PBEsol predicts that chalcopyrite CuInSe2 (I-42d) (at 2 GPa) has a mean atomic volume of 23 A^3/atom. In experiments on CuInSe2 (I-42d) at ambient pressure, the volume is 24.29 Å³/atom (diffraction).

revPBE gives InAl5N6 (R32) a mean atomic volume of 11 A^3/atom.

r2SCAN predicts that TiTaSi (P3₂12) has a mean atomic volume of 16 A^3/atom.

rev-vdW-DF2 predicts that Al₂NP (P3m1) has a mean atomic volume of 15 A^3/atom.